Q: What does PBEsol give for Sr₂RuNbO₆ (strontium ruthenium niobium oxide) in I4/m?
A: The atomic volume is 12 Å^3/atom.

Task: estimate the vdW-DF-cx result for TaNbO4 in P21/c.
Answer: D(E) averaged from about 0.4 eV below to about 0.4 eV above EF 0.745 states/eV per atom

Q: What does PBEsol give for PbAu₄SiP₂Sb₂ in Amm2?
A: The formation energy per atom is 0.2 eV per atom.

Q: What does WC give for alpha-Ga2O3 in R-3c (remark: doubtful: the pseudopotential, basis or grid may have caused an error)?
A: The ΔE relative to C2/m is -12.00 meV per atom.

Q: What does PET-MAD-S 1.6 (machine-learned potential) give for BaAlSiH in P3m1?
A: The softest optical mode frequency at q = 0 (negative if unstable) is 140.0 cm^-1.

Q: What does PBEsol give for KInS₂ (potassium indium sulfide) in R3̄m?
A: The atomic volume is 23 Å^3/atom.
In experiments on KInS2 (C2/c), the volume is 27.91 Å³/atom (diffraction).

Q: What does PBEsol give for lead zirconate titanate 50/50 (Pb₂ZrTiO₆) in P4/mmm (remark: doubtful: it includes the strain energy of another functional's geometry)?
A: The formation energy per atom is -2.6 eV per atom.

Q: What does LDA give for W3MoS2Se6 in P3m1?
A: The atomic volume is 19 Å^3/atom.

Task: estimate the PBE result for Pd₁₂Sn₃Sb (palladium tin antimonide) in Pmm2 (in the unit cell of Cu₁₂Sn₃Sb).
Answer: calculated bandgap energy 0.0 eV

Task: estimate the PBE result for LaYAl₂O₆ (lanthanum yttrium aluminum oxide) in I4̄2m (+1% (100) biaxial strain).
Answer: hole effective mass (harmonic mean over directions) 1.006 mₑ

Q: What does r2SCAN give for SnMgGe₂N₄ in Cm (at p = 20 GPa)?
A: The CBM effective mass is 0.63 mₑ.

Task: estimate the PBEsol result for BaSrNb₂O₆ (barium strontium niobium oxide) in P4/mmm (-1.5% (001) biaxial strain) (remark: doubtful).
Answer: strain energy per atom 7.601 meV per atom

Q: What does r2SCAN give for Rb4CdNi3F12 in R-3m?
A: The net magnetic moment μ is 0.3 μ_B/atom.

Task: estimate the PBEsol result for intermetallic TiW in Cmmm (shear strain of +1.2% between the [010] and [100] directions).
Answer: softest optical mode frequency at q = 0 (negative if unstable) 153.5 cm^-1

Q: What does PBEsol give for akimotoite (magnesium metasilicate) in R3̄?
A: The low-frequency dielectric constant is 9.
Measurements on MgSiO3 (phase not stated) find a static permittivity of 6 (ceramic, at 1 MHz).

Task: estimate the MACE-MPA-0 (machine-learned potential) result for GaLuO₃ (gallium lutetium oxide) in R3 (remark: without LO-TO splitting).
Answer: top zone-centre optical mode 621 cm^-1

Task: estimate the HSE06 result for tetragonal perovskite barium metatitanate.
Answer: calculated direct band gap 3.550 eV
In experiments on it, the smallest direct gap is 3.05 eV (298 K, optical absorption).

Q: What does LDA give for ordered Ga₀.₅Al₀.₅N in P3m1 (uniaxial strain ε = -2.25% along [112̄0])?
A: The calculated bandgap energy is 3.0 eV.

Q: What does r2SCAN+D3(BJ)-ATM give for Ba₃Zr₂Te₇ (barium zirconium telluride) in I4/mmm?
A: The calculated bandgap energy is 0.0 eV.

Q: What does LDA give for Ba2CuMoSe6 in I4/m?
A: The net magnetic moment μ is 0.1 μ_B/atom.

Q: What does PBE+U give for Li2MnTiF8 in I-4?
A: The net magnetic moment μ is 0.4 μ_B/atom.

Task: estimate the vdW-DF2 result for Li3Zn in Fm-3m.
Answer: atomic volume 16 Å^3/atom

Q: What does r2SCAN+D3(BJ) give for trigonal tellurium in P3₁21 (-2.4% (0001) biaxial strain)?
A: The atomic volume is 33 Å^3/atom.
In experiments on unstrained Te (P3221), the volume is 33.77 Å³/atom (diffraction).

Task: estimate the LAK result for RuCoNi2 in R-3m (remark: doubtful: it includes the strain energy of another functional's geometry).
Answer: formation energy per atom 0.2 eV per atom